Simulation summary

Within PBEsol, Fr₃CsCuBr₃ (space group Amm2, no. 38) is found to have a mean bond length at the Cs site for 6-fold coordination of 3.623 Å.

The (100) surface plane of Ta₈W (space group I4/mmm, no. 139) (d_slab = 14.7 Å) was studied in PBEsol, where its specific surface energy equals 2.78 J m⁻².

Mg substituting for Zn in ZnO2 (space group Pa-3) (6.25% Mg) was studied in HSE06, where its cell parameter a equals 4.882 Å, its average distance from the impurity site to the 6 nearest atoms equals 2.088 Å and its volumetric strain based on volume per atom equals -0.186 %.

Within AM05, the Ge_Si defect in Y₂PtSi₃ (space group P6/mmm, no. 191) (1 out of 12) is found to have an average DOS within approximately ±0.4 eV of the Fermi level of 0.343 states/eV per atom.

A neutral Ag vacancy (16-fold site) in Pt7Ag6 (space group R-3m) (52-atom cell, Ag-rich) was studied in PET-OMat-S (machine-learned potential), where its E_form equals 0.91 eV.

Ca₂AlGeAs (space group P2₁/m, no. 11) was studied in PBEsol, where its shear modulus (VRH average) equals 25.33 GPa, its Young's modulus (Voigt–Reuss–Hill average) equals 65.05 GPa, its polycrystalline Poisson's ratio ν (Hill average) equals 0.284, its vL (polycrystal) equals 4.884 km/s, its transverse elastic wave velocity in the polycrystal equals 2.682 km/s and its Debye temperature from elastic constants equals 308.5 K.

Sc₃HfSn₂C₂ (space group P3m1, no. 156) was studied in r²SCAN, where its volume equals 18.0 Å³/atom.

YPd₃Ga₄ (space group P4/mmm, no. 123) was studied in optB86b-vdW (remark: doubtful: it includes the strain energy of another functional's geometry), where its E_form equals -0.60 eV per atom.

Within PET-OMat-S (machine-learned potential), CuAg₃Hg₂Si₂S₈ (space group P1, no. 1) is found to have an E_form of -0.35 eV per atom.

Experiment gives MgO (Fm-3m) a surface energy of 1.2 J/m² (single crystal, solid-vapour). Within PBEsol, the (101̄0) surface plane of MgO (space group P6₃mc, no. 186) (d_slab = 11.3 Å) is found to have a specific surface energy of 1.56 J m⁻².

Within r²SCAN, the (100) surface plane of FrAgF₅ (space group C2/m, no. 12) (d_slab = 4.4 Å) is found to have an electron work function of 8.42 eV.

MoRuIrO₆ (space group P3m1, no. 156) was studied in r²SCAN, where its net magnetization equals 0.21 Bohr magnetons per atom.

ordered Ga₀.₆₂₅Al₀.₃₇₅Sb (space group Cmm2, no. 35) was studied in HSE06, where its calculated maximum gap around the Fermi energy equals 1.040 eV and its calculated HOMO-LUMO gap equals 1.040 eV.

Within LDA, the C_P defect (next to 1 Al and 3 Ga) in Ga₂Al₂NP₃ (space group P3m1, no. 156) (16.7% C doping) is found to have a calculated HOMO-LUMO gap of 0.000 eV.

Experimentally, NbB (Cmcm) has a volume of 11.39 Å³/atom (diffraction). Within PBEsol, NbB (space group I41/amd) is found to have a volume of 11.2 Å³/atom.

Within HSE06, the neutral Nb_Ta defect in TaNbRu₅Co (space group P4/mmm, no. 123) (calculated in a cell of 32 atoms) is found to have an average DOS within approximately ±0.4 eV of the Fermi level of 0.839 states/eV per atom.

Within PBEsol, LaMnFeSi2 (space group I-4m2) is found to have a volume of 16.2 Å³/atom.

The Cl_S defect (site 5 of 6) in HgZn₅S₆ (space group P3m1, no. 156) (1 out of 24) was studied in r²SCAN, where its substitutional energy equals 1.23 eV.

Within r²SCAN, Hg substituting for Ga (next to 5 Ga, 1 Sn and 6 Ti) in Ti4Ga5Sn (space group P4/m) (1 in 15) is found to have an average DOS within approximately ±0.4 eV of the Fermi level of 0.507 states/eV per atom.

Within PBEsol, the Co_Ag defect (site 1 of 2) in Ag₂HgGeTe₄ (space group I4̄, no. 82) (1 out of 8) (remark: doubtful: the moment doesn't fit the electron count, so bands are partly filled on this k-mesh) is found to have a total spin moment ms of the cell of 1.852 Bohr magnetons and a maximum atom-resolved spin moment of 1.367 Bohr magnetons.

MgCdCu3Ga (space group P63mc) was studied in r²SCAN, where its average DOS within approximately ±0.4 eV of the Fermi level equals 0.192 states/eV per atom and its excess enthalpy over a mechanical mixture of P63/mmc Mg₂Cu₃Ga and P63/mmc Cd₂Cu₃Ga equals -17.30 meV/atom.

Within r²SCAN, CoPbO₆At (space group P312, no. 149) is found to have a volume of 14.0 Å³/atom.

The neutral Sb_Sc defect (11-fold site) in Sc₆IrSb₂ (space group P31m, no. 157) (27-atom host supercell, chemical potentials taken from the elemental phases) was studied in r²SCAN, where its E_form equals 0.68 eV.

The neutral Pt_Ge defect (5-fold site) in GdPt₂Ge₂ (space group P4/nmm, no. 129) (30-atom host supercell, chemical potentials taken from the elemental phases) was studied in PET-OMat-S (machine-learned potential), where its E_form equals 1.06 eV.

The (110) surface plane of Ag₃Al₅ (space group P4/mmm, no. 123) (d_slab = 6.1 Å) was studied in PBEsol (remark: doubtful), where its electron work function equals 4.39 eV.

Within MS-B86bl, the (101) surface plane of L10 VRh (d_slab = 8.7 Å) is found to have an electron work function of 4.64 eV.

The La_Sc defect in ScMn₂Ga₄ (space group I4/mmm, no. 139) (1 out of 4) was studied in r²SCAN, where its average DOS within approximately ±0.4 eV of the Fermi level equals 0.516 states/eV per atom, its spin polarisation near the Fermi level equals -15.72 %, its total spin moment ms of the cell equals 21 Bohr magnetons and its maximum atom-resolved spin moment equals 3.072 Bohr magnetons.

Within r2SCAN+rVV10+SOC, the neutral V_C defect (next to 3 Nb and 3 Ti) in Ta₂Nb₂TiC₅ (space group R3m, no. 160) (calculated in a cell of 40 atoms) is found to have an average DOS within approximately ±0.4 eV of the Fermi level of 0.331 states/eV per atom.

The (110) surface of PbClBr (space group Pnma) (3.9 Å film) was studied in SOGGA, where its valence band maximum below the vacuum level equals 6.83 eV.

Within r²SCAN, Cd₃Hg₂SeS₄ (space group Imm2, no. 44) is found to have a calculated VBM–CBM gap of 0.62 eV.

Within r²SCAN, the neutral Oᵢ defect in Co₂Pt₂Ni₃ (space group C2/m, no. 12) (calculated in a cell of 28 atoms) is found to have a maximum host-atom displacement Δr_max of 0.378 Å.

Within WC, ordered InSb₀.₂₅P₀.₇₅ (space group P4̄3m, no. 215) (remark: doubtful: it includes the strain energy of another functional's geometry) is found to have an excess enthalpy over a mechanical mixture of F4̄3m InP and F4̄3m InSb of 40.30 meV/atom.